When NbMo2CN2 [P3m1] is calculated with SevenNet-0 (machine-learned potential) (remark: without LO-TO splitting), the highest optical phonon frequency at Γ is 725 cm^-1.

When cubic Rb2NaAlF6 [Fm-3m] (in the K2NaAlF6 lattice) is calculated with PBE, the electron effective mass is 0.49 mₑ.

When PdNiGeSi [Pm] (+3.6% shear strain between [100] and [010]) is calculated with SevenNet-l3i5 (machine-learned potential), the strain energy is 2.631 meV per atom and the shear stress τ is 1.632 GPa.

We ran PET-OMat-S (machine-learned potential) on cubic LaLi2In [Fm-3m] (under an applied pressure of 0.5 GPa) and found that its lowest optical phonon frequency at Γ (imaginary shown as negative) is 95.59 cm^-1.

When monoclinic Hf4PdCd [C2/m] (-1% [010] uniaxial strain) is calculated with PBE, the theoretical energy band gap is 0.00 eV.

When trigonal YScInN3 [P3m1] is calculated with PET-MAD-S 1.6 (machine-learned potential), the c44 is 88.44 GPa, the Poisson's ratio ν_H in the Hill approximation is 0.246, the polycrystalline longitudinal elastic wave velocity v_l is 7.081 km/s, the v_t (polycrystal) is 4.109 km/s and the θ_D from elastic constants is 580.2 K.

When rhombohedral RuFe3Si4 [R3] is calculated with PET-OMat-S (machine-learned potential) (remark: without LO-TO splitting), the highest optical phonon frequency at Γ is 457 cm^-1.

We ran PBE on cubic BaNbO3 (+1.5% [110] uniaxial strain) and found that its D_calc is 6.559 g/cm3, its average nearest-neighbor distance is 2.230 angstrom, its d_min(O–first shell) is 2.054 angstrom, its longest center-to-vertex distance in the O coordination polyhedron is 2.070 angstrom and its mean ε_trans is -0.421 %.

When trigonal In4TeSe2S [P3m1] is calculated with GW (G0W0 from PBE), the theoretical energy band gap is 0.72 eV.

We ran r2SCAN on ZrNi2Sb [P63/mmc] (remark: doubtful: it includes the strain energy of another functional's geometry) and found that its enthalpy of formation is -0.60 eV per atom.

We ran PBE on trigonal Ga2SbAs [P3m1] and found that its theoretical energy band gap is 0.00 eV. Experiment gives GaAs0.5Sb0.5 (alloy, F-43m) a band gap of 0.81 eV.

We ran PBEsol on rhombohedral Sc2InAlN4 [R-3m] and found that its enthalpy of formation is -1.26 eV per atom.

We ran PBE on rhombohedral ScInN2 [R-3m] and found that its directionally averaged hole effective mass (harmonic mean) is 0.419 mₑ, its shear modulus (VRH average) is 100.1 GPa, its E_VRH is 253.2 GPa, its c11 is 355.4 GPa and its c12 is 103.9 GPa.

We ran PBE on MnZnO2 [Pmc21] (-2% biaxial strain in the (001) plane) (remark: doubtful) and found that its DOS near E_F (about ±0.2 eV) is 0.064 states/eV per atom and its spin polarization near the Fermi level is 74.82 %.

We ran SevenNet-0 (machine-learned potential) on V10Sn3Si3 [P-62m] and found that its c44 is 45.68 GPa, its Poisson's ratio ν_H in the Hill approximation is 0.350, its polycrystalline longitudinal elastic wave velocity v_l is 5.682 km/s, its v_t (polycrystal) is 2.728 km/s and its θ_D from elastic constants is 368.8 K.

When R-phase bismuth ferrite ((0001) in-plane biaxial strain of -1.5%) is calculated with HSE06, the theoretical E_g (direct) is 3.406 eV and the largest local magnetic moment (spin contribution) is 4.121 μ_B. As measured, BiFeO3 (R3c) has an ordered moment of 3.9 μB (for Fe, give or take 0.2, including the spin that spreads onto neighbouring oxygen, at 5 K, by inelastic neutron scattering, on a single crystal).